First-principles data

We ran GGA-PBEsol on SrCa₂As₂ (strontium calcium arsenide) (P3̄m1, trigonal) and found that its calculated smallest direct gap is 1.740 eV.

When Ba₂ZnSeO₆ (Fm3̄m, cubic) (biaxially strained by -1.2% in the (001) plane) is calculated with B1WC, the calculated smallest direct gap is 1.250 eV, the energy relative to the unstrained cell is 1.910 meV/atom and the mean in-plane stress, positive in tension is -2.048 GPa.

When Ga2GeSe (I-42d) (at 8 GPa) is calculated with TASK, the calculated smallest direct gap is 2.123 eV.

We ran revPBE0 on CdZn₃S₃Te (Cm, monoclinic) (under uniaxial strain of +3% in the [100] direction, other dimensions fixed) and found that its calculated smallest direct gap is 1.760 eV, its energy relative to the unstrained cell is 6.217 meV/atom and its uniaxial stress, positive in tension is 2.723 GPa.

We ran HSE on CsLiCdTe₂ (cesium lithium cadmium telluride) (I4̄m2, tetragonal) and found that its calculated smallest direct gap is 2.377 eV.

We ran HISS on Zn₂SnSiAs₄ (I4̄2m, tetragonal) (biaxially strained by +1.6% in the (001) plane) and found that its calculated smallest direct gap is 1.033 eV, its energy relative to the unstrained cell is 4.364 meV/atom and its mean in-plane stress, positive in tension is 1.864 GPa.

When Ca2TeCl2 (P-3m1) is calculated with TASK, the calculated smallest direct gap is 4.699 eV.

We ran PBEsol+U on CdZn3W4O16 (P2) (+2% biaxial strain in the (100) plane) and found that its calculated smallest direct gap is 3.108 eV.

When LaNbO₄ (lanthanum niobium oxide) (I4₁/amd, tetragonal) is calculated with PBEsol0, the calculated smallest direct gap is 6.545 eV. Experimentally, LaNbO4 (monoclinic fergusonite, C2/c) has a band gap of 4.35 eV (powder, UV-vis diffuse reflectance).

We ran GW (G0W0@HSE06) on K₃Ta₂AsO₉ (P3̄m1, trigonal) and found that its calculated smallest direct gap is 4.977 eV.

When CaAl2O4 (P21/m) (+1.6% biaxial strain in the (001) plane) is calculated with AM05, the calculated smallest direct gap is 5.234 eV.

When 3R delafossite YCuO₂ (biaxially strained by +1.6% in the (0001) plane) is calculated with LDA+U, the calculated smallest direct gap is 3.305 eV.

We ran DD-RSH-CAM on H₂Cd₂O₃ (P3̄m1, trigonal) and found that its calculated smallest direct gap is 3.569 eV.

We ran HSE on CdInPS (R3m, rhombohedral) (under uniaxial strain of +1.2% in the [0001] direction) and found that its calculated smallest direct gap is 1.494 eV.

We ran WC+SOC on Ba₂CdH₆ (barium cadmium hydride) (P3̄m1, trigonal) and found that its calculated smallest direct gap is 1.293 eV.

When Ba₂GeTe₂F₂ (P4̄m2, tetragonal) is calculated with HSE, the calculated smallest direct gap is 1.725 eV.

We ran GLLB-SC on Hf₃PbO₈ (hafnium lead oxide) (Immm, orthorhombic) (biaxially strained by -3% in the (001) plane) and found that its calculated smallest direct gap is 4.064 eV.

When ZrTi₂Pt₃Si₃ (zirconium titanium platinum silicide) (P3m1, trigonal) (+2% (0001) biaxial strain, out-of-plane dimension fixed) is calculated with SCAN+rVV10, the calculated smallest direct gap is 1.617 eV.

When N2S3O2 (C2/c) (at 2 GPa) is calculated with RS-DDH, the calculated smallest direct gap is 2.681 eV.

We ran optB88-vdW on TeO₂ (P4₂/mbc, tetragonal) and found that its calculated smallest direct gap is 3.521 eV. When TeO2 (alpha-TeO2 (paratellurite), P41212) is measured, the smallest direct gap is 3.79 eV (powder, diffuse reflectance spectroscopy).

When InAlCl₆ (indium aluminum chloride) (C2, monoclinic) is calculated with HSE06+D3, the calculated smallest direct gap is 5.417 eV.

We ran HSE on Al₆PAs₅ (C222, orthorhombic) (biaxially strained by -0.75% in the (001) plane) and found that its calculated smallest direct gap is 2.129 eV.

We ran rSCAN on BaCu₂S₂ (barium copper sulfide) (P3̄m1, trigonal) and found that its calculated smallest direct gap is 1.252 eV. Measurements on BaCu2S2 (α, Pnma) find a band gap of 2.3 eV.

When CuGa₃P₂Se₂ (P4̄m2, tetragonal) (fixed CuAl₃P₂Se₂ cell) is calculated with HSEsol, the calculated smallest direct gap is 1.506 eV.

When Sr4YSc7O16 (Pm) (at 2 GPa) is calculated with HSE, the calculated smallest direct gap is 5.172 eV.

We ran HSE on KNaAu₂S₂ (potassium sodium gold sulfide) (Amm2, orthorhombic) and found that its calculated smallest direct gap is 3.015 eV, its hole mass (harmonic mean over directions) is 0.902 m_e, its shear modulus (Hill average) is 4.47 GPa, its Young's modulus (Hill average) is 11.89 GPa, its Poisson's ratio (Hill average) is 0.331 and its longitudinal speed of sound in a polycrystal is 1.822 km/s.

We ran r²SCAN on CaIrO3-type MgSiO₃ (under uniaxial strain of -2% in the [010] direction) and found that its calculated smallest direct gap is 6.163 eV. Measurements on unstrained MgSiO3 (enstatite, Pbca) find a band gap of 8.8 eV (300 K, normal-incidence specular reflectance).

When MgZnO₂ (magnesium zinc oxide) (P3m1, trigonal) (under uniaxial strain of +3% in the [0001] direction) is calculated with vdW-DF-cx, the calculated smallest direct gap is 1.770 eV. In the lab, MgZnO2 (alloy, P63mc) shows a band gap of 4.5 eV (film).

We ran HSE06+D3(BJ) on HfSnPtSe6 (R3) (+2.4% biaxial strain in the (0001) plane) and found that its calculated smallest direct gap is 1.364 eV, its energy relative to the unstrained cell is 10.01 meV/atom and its mean in-plane stress, positive in tension is 2.817 GPa.

We ran r²SCAN on Pb₂SnSTe₂ (P3m1, trigonal) (pressure: 3 GPa) and found that its calculated smallest direct gap is 0.447 eV.

We ran HSE on PbTiO₃ (lead titanium oxide) (P2₁/m, monoclinic) (+3% (100) biaxial strain, out-of-plane dimension fixed) and found that its calculated smallest direct gap is 4.349 eV, its energy relative to the unstrained cell is 10.88 meV/atom and its mean in-plane stress, positive in tension is 3.556 GPa.

When Ca₃STe₂ (P3̄m1, trigonal) is calculated with HSE, the calculated smallest direct gap is 3.233 eV.